We ran DFT-r2SCAN on orthorhombic CoScSn (Pnma, No. 62) and found that its volume per atom is 17.4 Å^3/atom.
When orthorhombic O$_2$Te (Fdd2, No. 43) is calculated with PBE0, the volume per atom is 16.3 Å^3/atom. Experimentally, O2Te (P41212) has a volume of 14.70 Å³/atom (diffraction).